Computed values

At the DFT (PBEsol) level, MgTlO₆Cl (P312) shows a bulk elastic modulus of 115 GPa.
According to DFT (PBEsol), Sc₂SeS (R3m) has a bulk elastic modulus of 98 GPa.
At the PET-OMat-S (machine-learned potential) level, Zn₄SSeTe₂ (R3m) shows a bulk elastic modulus of 50 GPa.
According to rVV10, Ta₂Te₃Se (P-3m1) has a bulk elastic modulus of 36 GPa.
At the PET-OMat-S (machine-learned potential) level, ZnAgVO₄ (I-4) shows a bulk elastic modulus of 46 GPa.
At the HSE03 level, MgAgInTe₃ (Cm) shows a bulk elastic modulus of 38 GPa.
According to DFT (PBEsol), Ba₂SrHf₃O₉ (P-3m1) has a bulk elastic modulus of 170 GPa.
According to DFT (PBEsol), InAl₄Sb₄As (R3m) has a bulk elastic modulus of 53 GPa.
According to DFT (r2SCAN), CsPN₂ (Fd-3m) has a bulk elastic modulus of 180 GPa.
According to PET-OMat-S (machine-learned potential), CaAgIn5 (P4/mmm) has a bulk elastic modulus of 37 GPa.
According to PET-OMat-S (machine-learned potential), La₆Sb₂Bi₃As (C2) has a bulk elastic modulus of 49 GPa.
According to SevenNet-l3i5 (machine-learned potential), HfZrIr₄Ga₂ (Cmmm) has a bulk elastic modulus of 206 GPa.
According to DFT (PBEsol), Li4Ag4Se3S (Cm) has a bulk elastic modulus of 46 GPa.
According to DFT (PBEsol), LaRh₂ZnIn₂ (Cccm) has a bulk elastic modulus of 112 GPa.
At the PET-MAD-S 1.6 (machine-learned potential) level, Hf3TiZr4N2 (Fmmm) shows a bulk elastic modulus of 127 GPa.
According to DFT (r2SCAN), cotunnite-type PbBr₂ (Pnma) (P = 2 GPa) has a bulk elastic modulus of 35 GPa.
At the DFT (PBEsol) level, TaV₂N₃ (R32) shows a bulk elastic modulus of 355 GPa.
At the PET-OMAD-S (machine-learned potential) level, AgCuZn₂ (P4/mmm) shows a bulk elastic modulus of 114 GPa.
According to DFT (PBEsol), GdSnO (P4/nmm) has a bulk elastic modulus of 74 GPa.
According to MACE-MPA-0 (machine-learned potential), ZrV₂N₃ (R32) has a bulk elastic modulus of 233 GPa.
At the DFT (PBEsol) level, Ge₄TeSe₃ (R3m) shows a bulk elastic modulus of 44 GPa. Experimentally, Ge4TeSe3 (alloy, P63mc) has a bulk modulus of 20 GPa (synchrotron powder XRD in a diamond anvil cell).
According to DFT (PBEsol), HfRuCoAl (F-43m) has a bulk elastic modulus of 204 GPa.
According to MACE-MPA-0 (machine-learned potential), Y₂HfP₃ (I4/mmm) has a bulk elastic modulus of 107 GPa.
According to SevenNet-l3i5 (machine-learned potential), V₅Al (Cmmm) has a bulk elastic modulus of 152 GPa.
At the DFT (PBEsol) level, YNbN₂ (R-3m) shows a bulk elastic modulus of 248 GPa.
According to DFT (PBEsol), Sc2In2O (R-3m) has a bulk elastic modulus of 90 GPa.
According to HSE12, Y₄InAl (P-6m2) has a bulk elastic modulus of 58 GPa.
At the PET-OMat-S (machine-learned potential) level, Ga4Al2N4SbP (Cm) shows a bulk elastic modulus of 110 GPa.
At the SevenNet-l3i5 (machine-learned potential) level, ZnAlPO (Pca2₁) shows a bulk elastic modulus of 82 GPa.
At the PET-OMat-S (machine-learned potential) level, Sr₂CaSb₂ (Cmc2₁) shows a bulk elastic modulus of 27 GPa.
At the SevenNet-l3i5+D3(BJ) (machine-learned potential) level, AgZn2AlS4 (I-42m) shows a bulk elastic modulus of 76 GPa.
At the DFT (PBEsol) level, KBeN (Cmce) shows a bulk elastic modulus of 55 GPa.